AlSO2Cl3 (P-1): theory against experiment

Volume
- calculated, r2SCAN+rVV10: 21.8 Å³/atom
- calculated, r2SCAN+D4: 22.33 Å³/atom
- measured: 22.58 Å³/atom (168 K, diffraction)